Computed values

Crystal; Symmetry; System; Theory; Remark; Result; lab value
β-Sn3N4; P63/m; -; GGA-PBE; -; formation energy 0.33 eV atom⁻¹; -
AgScSTe; P1; on the lattice of AgInSTe; HSE06 hybrid DFT; -; calculated bandgap energy 1.99 eV; -
GeSb2SeTe3; -; sheet, +1.2% uniaxial strain in its plane, at right angles to a shortest lattice vector; PBE0@PBE; doubtful; electron affinity (EA) 4.67 eV; -
hexagonal WMoSe₄; P6̄m2, hexagonal; (0001) biaxial strain, ε = +0.75%; GW (G0W0@PBEsol); -; calculated bandgap energy 1.14 eV; Mo0.5W0.5Se2 (monolayer, P63/mmc): optical gap 1.65 eV (monolayer, 12 K, photoluminescence)
cadmium gallate spinel; -; (001) biaxial strain, ε = +0.5%; RPBE; -; calculated minimum vertical band gap 1.987 eV; unstrained CdGa2O4 (Fd-3m): band gap 3.5 eV (powder, diffuse reflectance)
SnZrNb2O8; Pmm2; -; GGA-PBEsol; doubtful; mean density of states in a window of roughly ±0.4 eV centred on E_F 0.495 states/eV per atom; -
trigonal PdPtAsI; P3m1, trigonal; -; r2SCAN meta-GGA; -; mean density of states in a window of roughly ±0.2 eV centred on E_F 0.624 states/eV per atom; -
fcc titanium; -; -; SCAN; -; mean atomic volume 17.4 Å^3/atom; Ti (P63/mmc): volume 17.66 Å³/atom (diffraction)
tetragonal Mg₂SnSiN₄; I4̄, tetragonal; -; PET-OMat-S+D3(BJ) (machine-learned potential); -; elastic stiffness c44 120.5 GPa; -
orthorhombic WMo₂ReS₈; Pmm2, orthorhombic; +0.75% uniaxial strain parallel to [001]; PBE+D3(BJ); doubtful: the average over energy may be far from the value at the Fermi level itself, and can even change the other way; mean density of states in a window of roughly ±0.4 eV centred on E_F 0.235 states/eV per atom; -
trigonal Cs₂AgGaCl₆; P3̄m1, trigonal; +1.6% uniaxial strain parallel to [0001]; GGA-PBE; -; calculated minimum vertical band gap 2.442 eV; -
MoCrSi2; P21; -; GGA-PBEsol; -; formation energy -0.36 eV atom⁻¹; -
SbVSe₄; -; sheet, ΔL/L_0 = +1.6% along the in-plane direction orthogonal to a shortest lattice vector, other dimensions clamped; GGA-PBE; -; "mean density of states in a window of roughly ±0.2 eV centred on E_F 0.564 states/eV per atom; maximum spin magnetic moment on a single atom 0.852 μB"; -
periclase (magnesium oxide); -; -; DFT-LDA; -; hole effective mass (harmonic mean over directions) 0.860 m₀; -
orthorhombic KScTi₂O₆; Amm2, orthorhombic; -; GGA-PBEsol; -; calculated minimum vertical band gap 2.991 eV; -
trigonal lithium indium telluride (LiInTe₂); P3m1, trigonal; -; GGA-PBEsol; -; formation energy -0.51 eV atom⁻¹; -
TaWSe₄; -; sheet, cell parameters taken from TaWS₄; GGA-PBEsol; -; work function φ 5.36 eV; -
CoAuCu; P3m1; at 5 GPa; PET-OMat-S (machine-learned potential); -; mean atomic volume 13.5 Å^3/atom; -
beta-silicon nitride; -; (101̄0) biaxial strain, ε = +2%; GFN1-xTB (tight binding); -; "hole effective mass (harmonic mean over directions) 1.656 m₀; energy relative to the unstrained structure 9.508 meV per atom; average of the two in-plane principal stresses (tension taken as positive) 6.599 GPa"; -
FeB-type MnB; Pnma; -; GGA-PBE; -; net magnetization 0.91 μB/atom; saturation moment per atom 0.96 μB
trigonal SnSi₃C₄; P3m1, trigonal; (0001) biaxial strain, ε = +0.75%; PET-MAD-S 1.6 (machine-learned potential); -; mean atomic volume 11.9 Å^3/atom; -
trigonal tellurium; -; -; GGA-PBE; -; mean atomic volume 35.0 Å^3/atom; volume 34.00 Å³/atom (diffraction)
W2S3Se; P3m1; -; GGA-PBE; -; conduction-band effective mass 0.46 m₀; -
orthorhombic NbW₃Se₈; Imm2, orthorhombic; +3% shear deformation between [001] and [010]; PBE+D3(BJ); doubtful; mean density of states in a window of roughly ±0.4 eV centred on E_F 0.265 states/eV per atom; -
rhombohedral GeSi₄; R3m, rhombohedral; uniaxially strained by +3% along [112̄0], zero transverse strain; GGA-PBEsol; doubtful: the gap is so narrow that the bands may be inverted; hole effective mass (harmonic mean over directions) 0.197 m₀; -
trigonal ZrSiC₂; P3m1, trigonal; under biaxial strain of +1.6% in the (0001) plane, other dimensions fixed; r2SCAN meta-GGA; -; "hole effective mass (harmonic mean over directions) 1.440 m₀; energy relative to the unstrained structure 7.825 meV per atom; average of the two in-plane principal stresses (tension taken as positive) 5.679 GPa"; -
YCrO3; Pnma; no spin; GGA-PBE; -; E − E(FM start) 1238 meV per Cr atom; -
PbSi3C2Ge2; P3m1; -; MACE-MPA-0 (machine-learned potential); doubtful: it includes the strain energy of another functional's geometry; formation energy 0.28 eV atom⁻¹; -
monoclinic Ge₄SSe₃; Pm, monoclinic; -; rev-vdW-DF2; -; calculated minimum vertical band gap 0.976 eV; -
monoclinic KLiMn₃O₆; C2, monoclinic; under 8 GPa pressure; GGA-PBEsol; doubtful; conduction-band effective mass 3.33 m₀; -
orthorhombic W₂MoO₉; Cmmm, orthorhombic; (001) biaxial strain, ε = +2%; HSE06@PBE; -; calculated bandgap energy 1.83 eV; -
Mo2RuN3; P-6m2; -; GGA-PBEsol; without LO-TO splitting; highest phonon wavenumber at q = 0 (without LO–TO splitting) 648 cm-1; -